| Formula | Symmetry | System | Functional | Remark | V/N [Å³ per atom] | experiment |
|---|---|---|---|---|---|---|
| trigonal GaAl₂PAs₂ | P3m1 | -1% biaxial strain parallel to (0001) | GFN1-xTB (tight binding) | - | 21.8 | - |
| α-PbO2-type tin dioxide | - | - | PET-MAD-S 1.6 (machine-learned potential) | - | 11.9 | SnO2 (P42/mnm): volume = 11.92 Å³/atom (diffraction) |
| monoclinic TaNb₃P₄ | Cc | Cc ordering, 38% unlike pairs | r2SCAN | - | 15.9 | - |
| monoclinic Nb₂TiN₃ | P2/m | - | PW91 | - | 10.5 | - |
| tetragonal Ge₂CO₂ | I-4m2 | - | LDA+U | - | 11.4 | - |
| hexagonal ZrCrN₂ | P-6m2 | - | PBEsol | not the ground state | 12.3 | - |
| cubic lead titanate | - | starting from the Pm-3m structure | MACE-MPA-0 (machine-learned potential) | - | 12.6 | PbTiO3 (P4mm): volume = 12.66 Å³/atom (90 K, diffraction) |
| monoclinic Nb₂CrSe₄ | C2/m | +1% axial strain in the [100] direction | r2SCAN | doubtful | 19.0 | unstrained Nb2CrSe4 (C2/m): volume = 19.17 Å³/atom (diffraction) |
| trigonal TaWCrC | P-3m1 | P-3m1 ordering, 0% unlike pairs | MACE-MPA-0 (machine-learned potential) | - | 13.4 | - |
| Ni3Cu | I4/mmm | +1.5% uniaxial strain along [110] | PBE | - | 11.2 | - |
| hexagonal ZrSeTe | P6₃mc | - | rVV10 | - | 29.0 | - |
| cubic strontium fluoride | - | +1.6% biaxial strain parallel to (110) | PBE+D3(BJ) | - | 16.5 | unstrained SrF2 (Fm-3m): volume = 16.26 Å³/atom (diffraction) |
| orthorhombic silicon carbide | Pmm2 | +2.4% biaxial strain parallel to (010) | SevenNet-0 (machine-learned potential) | - | 11.1 | unstrained SiC (24-layer polytype, R3m): volume = 10.37 Å³/atom (diffraction) |
| Li3La | Pm-3m | - | PBE | - | 27.2 | - |
| orthorhombic BeGeCTe | I2₁2₁2₁ | - | r2SCAN | - | 16.9 | - |
| monoclinic Mo₂NbCN₂ | Pm | -3.6% biaxial strain parallel to (001) | PET-MAD-S 1.6 (machine-learned potential) | - | 10.7 | - |
| orthorhombic TaSiGe | F222 | - | r2SCAN | - | 15.4 | - |
| monoclinic cadmium metastannate | C2/m | - | PBE | - | 14.5 | - |
| tetragonal Th₂Cu | I4/mcm | - | r2SCAN | - | 25.5 | volume = 26.00 Å³/atom (diffraction) |
| orthorhombic titanium trialuminide | Cmmm | - | optB88-vdW | - | 16.3 | - |
| orthorhombic tantalum pentoxide | Pmmn | -1.5% axial strain in the [010] direction | r2SCAN | - | 13.7 | unstrained Ta2O5 (Pmmm): volume = 12.73 Å³/atom (diffraction) |
| In3BP2As2 | Pmm2 | - | LAK | - | 23.8 | - |
| monoclinic IrMn | C2/m | +1.5% biaxial strain parallel to (001) | PBEsol | - | 13.3 | unstrained IrMn (P4/mmm): volume = 13.53 Å³/atom (diffraction) |
| monoclinic AlAg | C2/m | - | PBE+D4 | - | 16.3 | AlAg (R-3m): volume = 17.18 Å³/atom (diffraction) |